Calculated properties

GGA-PBEsol predicts that Pt7Cu [Fm-3m] (+2% biaxial strain in the (001) plane) has an electronic DOS in a window of about ±0.2 eV centered on the Fermi energy of 1.237 states/eV per atom, a strain energy Es of 9.343 meV/atom and an average in-plane stress (tensile positive) of 5.317 GPa. GGA-PBEsol gives YNi3B2 [P6/mmm, no. 191] an electronic DOS in a window of about ±0.2 eV centered on the Fermi energy of 0.613 states/eV per atom, a modulus of rigidity (Hill average) of 98.85 GPa, a Young's modulus (Voigt–Reuss–Hill average) of 255.3 GPa, a c11 of 317.1 GPa, a c12 of 129.1 GPa and a c13 of 160.1 GPa. GGA-PBEsol predicts that Hf4FeCu3 [Pmmm, no. 47] has an electronic DOS in a window of about ±0.2 eV centered on the Fermi energy of 0.961 states/eV per atom. r²SCAN gives Ti2CoAl2 [R3m] an electronic DOS in a window of about ±0.2 eV centered on the Fermi energy of 0.756 states/eV per atom, a spin polarization near the Fermi level of -6.08 % and a highest spin magnetic moment among all atomic sites of 1.068 μB. HSE12s gives Pt3Cu4Sn [C2/m, no. 12] (lattice fixed to that of Pt3Pd4Sn) an electronic DOS in a window of about ±0.2 eV centered on the Fermi energy of 0.235 states/eV per atom. GGA-PBEsol predicts that FeCo5Zn2 [I4/mmm] has an electronic DOS in a window of about ±0.2 eV centered on the Fermi energy of 0.814 states/eV per atom, a spin polarization near the Fermi level of -52.87 % and a highest spin magnetic moment among all atomic sites of 2.578 μB. r²SCAN gives Au7Pt2 [P-31m, no. 162] an electronic DOS in a window of about ±0.2 eV centered on the Fermi energy of 0.388 states/eV per atom. r²SCAN gives monoclinic Cr3Te4 an electronic DOS in a window of about ±0.2 eV centered on the Fermi energy of 0.277 states/eV per atom, a spin polarization near the Fermi level of 96.66 % and a highest spin magnetic moment among all atomic sites of 3.572 μB. When Cr3Te4 (C2/m) is measured, the ordered moment is 2.68 μB (monoclinic, single crystal, for Cr, 3 K, field-dependent magnetization M(H)). PBEsol+SOC gives LaY3Ag2 [P4/mmm, no. 123] (under uniaxial strain of +3.6% in the [110] direction, other dimensions fixed) an electronic DOS in a window of about ±0.2 eV centered on the Fermi energy of 1.156 states/eV per atom, a strain energy Es of 8.754 meV/atom and a uniaxial stress (+ tensile, − compressive) of 2.877 GPa. GGA-PBEsol gives niobium(IV) carbide [Fm-3m, no. 225] (lattice fixed to that of HfC) an electronic DOS in a window of about ±0.2 eV centered on the Fermi energy of 0.407 states/eV per atom, an avg. Fermi velocity vF of 7.481 10⁵ m/s, a modulus of rigidity (Hill average) of 159.5 GPa, a Young's modulus (Voigt–Reuss–Hill average) of 377.1 GPa, a c11 of 430.1 GPa and a c12 of 81.70 GPa. Experiment gives unstrained NbC (Fm-3m) a Young's modulus of 580 GPa. Experiment gives unstrained NbC (cubic, Fm-3m) a shear modulus of 200 GPa (293 K). Experiment gives unstrained NbC (rock salt, Fm-3m) a C11 of 620 GPa (single crystal) and a C12 of 200 GPa (single crystal). HSE12s gives TiNbRu2Co2 [Imm2, no. 44] (+2.25% equibiaxial strain in (010)) an electronic DOS in a window of about ±0.2 eV centered on the Fermi energy of 0.796 states/eV per atom, a strain energy Es of 10.43 meV/atom and an average in-plane stress (tensile positive) of 3.942 GPa. WC gives ZrNb2Mn [P4/mmm, no. 123] (under uniaxial strain of +4.5% in the [110] direction, other dimensions fixed) an electronic DOS in a window of about ±0.2 eV centered on the Fermi energy of 1.016 states/eV per atom and an avg. Fermi velocity vF of 3.388 10⁵ m/s. LAK gives TaNbCo2Ag4 [P-4m2, no. 115] an electronic DOS in a window of about ±0.2 eV centered on the Fermi energy of 0.806 states/eV per atom. LDA predicts that Mn3AsCl2Br [Pm, no. 6] (-1% equibiaxial strain in (010)) has an electronic DOS in a window of about ±0.2 eV centered on the Fermi energy of 0.742 states/eV per atom, a spin polarization near the Fermi level of -88.95 % and a highest spin magnetic moment among all atomic sites of 4.460 μB. PBEsol+SOC gives ZrCo4Cu [F-43m] (spins parallel) an electronic DOS in a window of about ±0.2 eV centered on the Fermi energy of 1.393 states/eV per atom, a highest spin magnetic moment among all atomic sites of 1.116 μB and a maximum absolute m_orb over all atomic sites of 0.076 μB. GGA-PBEsol predicts that PdZn2 [C2/m] (on the lattice of PdAu2) has an electronic DOS in a window of about ±0.2 eV centered on the Fermi energy of 0.369 states/eV per atom. mBEEF predicts that 1T-Nb2CS2 has an electronic DOS in a window of about ±0.2 eV centered on the Fermi energy of 0.292 states/eV per atom. r²SCAN predicts that ZrRhPdAg [Pmmm, no. 47] has an electronic DOS in a window of about ±0.2 eV centered on the Fermi energy of 0.203 states/eV per atom, an avg. Fermi velocity vF of 4.118 10⁵ m/s, a modulus of rigidity (Hill average) of 80.60 GPa, a Young's modulus (Voigt–Reuss–Hill average) of 210.1 GPa, a Voigt-Reuss-Hill Poisson ratio ν_VRH of 0.303 and a longitudinal sound velocity vl (polycrystalline) of 5.238 km s⁻¹. WC gives CuMn2Al3 [P4/mmm] an electronic DOS in a window of about ±0.2 eV centered on the Fermi energy of 0.502 states/eV per atom, a spin polarization near the Fermi level of -24.30 % and a highest spin magnetic moment among all atomic sites of 2.128 μB. SG4 predicts that indium monosulfide [Fm-3m, no. 225] (at a pressure of 1.5 GPa) has an electronic DOS in a window of about ±0.2 eV centered on the Fermi energy of 0.474 states/eV per atom and an avg. Fermi velocity vF of 8.133 10⁵ m/s. LDA+SOC gives LaIr3Ni2 [P6/mmm, no. 191] an electronic DOS in a window of about ±0.2 eV centered on the Fermi energy of 0.929 states/eV per atom. GGA-PBEsol predicts that TiNb4 [I4/m, no. 87] (lattice fixed to that of TiMo4) has an electronic DOS in a window of about ±0.2 eV centered on the Fermi energy of 1.423 states/eV per atom. r²SCAN gives BaSrZn2Sn2 [P-3m1, no. 164] (-0.8% equibiaxial strain in (0001)) an electronic DOS in a window of about ±0.2 eV centered on the Fermi energy of 0.213 states/eV per atom, a strain energy Es of 1.459 meV/atom and an average in-plane stress (tensile positive) of -0.854 GPa. WC gives TiTaGaC [P-3m1, no. 164] an electronic DOS in a window of about ±0.2 eV centered on the Fermi energy of 0.297 states/eV per atom.